First-principles data

CdPb2S2Se (10-10) in No. 164, 14.2 Å film by DFT-LDA → calculated minimum vertical band gap 1.070 eV
ordered Hf0.75Ti0.25S2 in No. 10, sheet, 1 layer by HSE06 hybrid DFT → calculated minimum vertical band gap 1.640 eV
ordered In0.5Ga0.5S in No. 160, sheet, 1 layer by r²SCAN+D4 → calculated minimum vertical band gap 2.562 eV
ordered GeSe0.5Te0.5 in No. 11, sheet, 2 layers by HSE06@PBE (remark: doubtful: the cells may differ in a second way, such as a distortion that only some of them made, so their differences needn't come from the stated change) → calculated minimum vertical band gap 0.740 eV
zincblende BP (110), 11.3 Å film by HSE06@PBE → calculated minimum vertical band gap 1.998 eV [expt.: BP (F-43m): smallest direct gap 4.25 eV (film, photo- and electroreflectance)]
ScCuS2 in P3m1, (11-20) surface, 7.5 Å film by HSE06 hybrid DFT → calculated minimum vertical band gap 2.556 eV [expt.: bulk ScCuS2 (P3m1): smallest direct gap 2.3 eV (optical absorption)]
CuIn2PS2 (100) in No. 119, 8.0 Å film by DFT (PBEsol) → calculated minimum vertical band gap 0.369 eV
ilmenite-type MgO3Sn (0001), 14.1 Å film by DFT-LDA → calculated minimum vertical band gap 3.106 eV